DFT results

Crystal  Symmetry  System  Functional  Remark  Result  measured
SnTa2TeO10  P1  -  r2SCAN meta-GGA  -  shear modulus 82 GPa; Young's modulus 204 GPa  -
SnIr8Si13S11  P1  -  HSE06 hybrid DFT  -  calculated band gap 1.0 eV  -
orthorhombic TaWMoAl  Pmmm, #47  (0 0 1) surface  r2SCAN meta-GGA  -  surface energy 3.0 J/m²  -
HfRu2Ta3O12  Cmm2  (100) surface  r2SCAN meta-GGA  -  work function 5.3 eV  -
tetragonal Y₂Pd  I4/mmm, #139  (0 0 1) surface  r2SCAN meta-GGA  -  surface energy 0.9 J/m²  -
Cs2Rb3Na2Ag8V5O20  I-42m  -  HSE06 hybrid DFT  -  calculated band gap 3.0 eV  -
trigonal Al₂N  P3m1, #156  -  r2SCAN meta-GGA  -  volume 13 Å³ per atom  -
rhombohedral Na₂CoTeO₆  R3, #146  -  r²SCAN+U  -  volume 12 Å³ per atom  -
rhombohedral CdGaPS  R3m, #160  -  HSE06+D3  -  calculated least direct gap 2.33 eV; calculated band gap with spin-orbit coupling 2.30 eV; density 4.67 g/cm³; energy above competing phases 37 meV/atom  -
rhombohedral Ta₄Se₉  R3m, #160  -  r²SCAN+rVV10  -  formation energy -0.8 eV per atom  -
rhombohedral Al₂Hf₅N₃  R-3m, #166  (01-18) surface  r2SCAN meta-GGA  -  surface energy 1.9 J/m²  -
monoclinic Lu₃HfV₄O₁₂  P2₁/m, #11  -  r²SCAN+U  the magnetic order is undecided  net magnetic moment 0.2 μB per atom  -
tetragonal CoNiBeSi  P4/nmm, #129  -  r2SCAN meta-GGA  -  shear modulus 111 GPa; Young's modulus 285 GPa  -
cubic Rb₂NaGdH₆  Fm-3m, #225  -  an estimate of Ce³⁺'s light (PBEsol ΔSCF and a learned potential's force constants, scaled to measurement)  in a strongly distorted host  estimated energy of Ce³⁺'s 5d-4f emission 1.73 eV  -
monoclinic ZnNi₁₂O₆(OH)₁₀F₄  Cm, #8  -  r²SCAN+U  -  bulk modulus 98 GPa  -
InGaS3  P3c1  -  HSE06 hybrid DFT  -  calculated least direct gap 2.02 eV  InGaS3 (P61): band gap 2.73 eV (imaging spectroscopic ellipsometry)
monoclinic Zn₃Ge₅Re₄O₆N₁₀  Cm, #8  (0 1 0) surface  r2SCAN meta-GGA  -  surface energy 1.9 J/m²  -
rhombohedral BaCaTi₂O₆  R3, #146  -  HSE06 hybrid DFT  -  formation energy -3.2 eV per atom  -
Pt3Cd8  I4/mmm  no spin  r2SCAN meta-GGA  -  volume 23 Å³ per atom  -
orthorhombic Ba₄SrH₄(CN₂)₃  Pba2, #32  -  r2SCAN meta-GGA  -  density 4.10 g/cm³; energy above competing phases 24 meV/atom; cohesive energy 4.76 eV/atom  -
trigonal TeS₂ (tellurium disulfide)  P-3m1, #164  -  HSE06 hybrid DFT  -  calculated band gap 0.6 eV  -
triclinic Li₂Mo₃S₄  P1, #1  start: r²SCAN  GW (G0W0 from r²SCAN)  -  calculated band gap 2.0 eV  -
ferropseudobrookite (iron dititanate)  -  -  r²SCAN+U  -  formation energy -2.9 eV per atom  -
Cs3Li2CuTe3  P-1  -  HSE06 hybrid DFT  -  calculated least direct gap 2.57 eV; calculated band gap with spin-orbit coupling 2.43 eV  -
trigonal TaFeIr₂Al₂  P-3m1, #164  (01-11) surface  r2SCAN meta-GGA  -  work function 4.5 eV  -
orthorhombic AlTeI  Pnma, #62  -  r²SCAN+rVV10  -  bulk modulus 18 GPa  -
SmMgSn  I4/mmm  -  r2SCAN meta-GGA  -  volume 27 Å³ per atom  -
tetragonal Sc₂Rh  I4/mmm, #139  -  r2SCAN meta-GGA  -  density 5.51 g/cm³; cohesive energy 5.17 eV/atom; states at Fermi level 0.726 per eV per atom  -
monoclinic Zn₃In₂O₆  P2₁/m, #11  -  HSE06 hybrid DFT  -  calculated band gap 2.4 eV  Zn3In2O6 (lamellar, wurtzite-type ZnO slabs interspersed with InO3 lamella, R-3m): band gap 2.6 eV
trigonal SnGe₂  P-3m1, #164  (01-13) surface  r2SCAN meta-GGA  -  surface energy 0.9 J/m²  -
rhombohedral GeSb₃Te₆  R-3m, #166  -  r²SCAN+rVV10  -  exfoliation energy 22.6 meV/Å²; exfoliation energy without the dispersion term 7.2 meV/Å²  -
Z-phase CrTaN  P4/nmm, #129  -  r2SCAN meta-GGA  -  net magnetic moment 0.0 μB per atom  -